First-principles data

With r2SCAN, we obtain for ScYCs2Se4 [P-3m1] ((11-20) biaxial strain, ε = +1.2%) a volume of 31.5 Å³/atom.

Calculations on ordered GaSe0.5S0.5 [R3m] ((0001) biaxial strain, ε = +2%) with r2SCAN+D4 yield a volume of 23.7 Å³/atom.

With AM05, we obtain for InPS2 [R-3m] a volume of 22.3 Å³/atom.

With PBEsol, we obtain for AlPtCoTa [F-43m] a volume of 14.4 Å³/atom.

With EAM (force field), we obtain for B19 AuTi [Pmma] (at 10 GPa) a volume of 16.7 Å³/atom. Measurements on AuTi (Pm-3m) at ambient pressure find a volume of 17.23 Å³/atom (diffraction).

With PET-OMat-S+D3(BJ) (machine-learned potential), we obtain for KRb3Li4Te4 [Pmm2] a volume of 30.2 Å³/atom.

With SevenNet-l3i5 (machine-learned potential), we obtain for RhPbBaGe2 [I4mm] a volume of 24.7 Å³/atom.

Calculations on Al4Ni5Ge [P4/mmm] with LDA yield a volume of 11.6 Å³/atom.

With HSE06, we obtain for Cu3AgGa2Al2Te8 [C2] (+1.6% biaxial strain in the (001) plane) a volume of 29.2 Å³/atom.

Calculations on Li2CN2 [I4/mmm] with PBEsol yield a volume of 11.6 Å³/atom. Experiment gives it a volume of 11.78 Å³/atom (diffraction).

Calculations on In4NPSb2 [R3m] ((0001) biaxial strain, ε = -1.5%) with LDA yield a volume of 26.1 Å³/atom.

Calculations on ScCoBC [Pmc21] with r2SCAN yield a volume of 11.0 Å³/atom.

Calculations on CdCs2F4 [I4/mmm] with PBEsol yield a volume of 20.8 Å³/atom.

With HSE06, we obtain for Cs2H2Te [C2/c] ((010) biaxial strain, ε = +2%) a volume of 36.5 Å³/atom.

With PET-OMat-S (machine-learned potential), we obtain for SnHgCu2S2Se2 [P1] (at 1 GPa) a volume of 23.2 Å³/atom.

Calculations on CuCo2Ta [Fm-3m] with HSE06 yield a volume of 12.1 Å³/atom.

Calculations on Sn2In4AgLiSr2 [Amm2] with HSE03 yield a volume of 27.2 Å³/atom.

With HSE06, we obtain for ZnInLaTe3 [Cmcm] a volume of 34.7 Å³/atom.

Calculations on monoclinic NbTe2 [C2/m] (+3% biaxial strain in the (010) plane) with MS-B86bl yield a volume of 28.5 Å³/atom. In the lab, unstrained NbTe2 (C2/m) shows a volume of 26.20 Å³/atom (diffraction).

Calculations on Al3P2As [P3m1] (at 1 GPa) with LDA yield a volume of 20.6 Å³/atom.

Calculations on Al2TeSe [P3m1] with r2SCAN+rVV10 yield a volume of 28.1 Å³/atom.

With N12-SX, we obtain for AcLi3Sb2 [P-3m1] a volume of 23.9 Å³/atom.

Calculations on BiSb3P4Te4 [P1] with vdW-DF2 (remark: doubtful: it relaxed to a cell whose proportions differ from the given one's by over 8%) yield a volume of 37.6 Å³/atom.

Calculations on TiPdAu6 [C2/m] with SevenNet-0 (machine-learned potential) yield a volume of 17.3 Å³/atom.

With PBEsol, we obtain for AuV8 [I4/mmm] (+1% uniaxial deformation along [001]) a volume of 13.4 Å³/atom.

With r2SCAN, we obtain for Zr3Ru2Pt [P4/mmm] (+2% biaxial strain in the (001) plane) a volume of 18.0 Å³/atom.

Calculations on α-Ta2C ((10-10) biaxial strain, ε = -1.5%) with PBEsol yield a volume of 13.4 Å³/atom. Experimentally, unstrained Ta2C (P-3m1) has a volume of 13.77 Å³/atom (293 K, diffraction).

With r2SCAN+D3(BJ), we obtain for C3H6Te [P21/c] a volume of 11.1 Å³/atom.

Calculations on wurtzstannite SnZnCu2S4 ((010) biaxial strain, ε = +1.2%) with HSE06 yield a volume of 20.5 Å³/atom. In the lab, unstrained SnZnCu2S4 (I-4) shows a volume of 20.02 Å³/atom (293 K, diffraction).

With LDA, we obtain for MoTiS2Se2 [P3m1] (-1.5% uniaxial deformation along [11-20]) a volume of 18.5 Å³/atom.

With MACE-MPA-0 (machine-learned potential), we obtain for Ta2PbO6 [Pmma] a volume of 14.5 Å³/atom.

Calculations on ordered MgS0.25Se0.5Te0.25 [Pmm2] (at 2 GPa) with MACE-MPA-0 (machine-learned potential) yield a volume of 26.7 Å³/atom.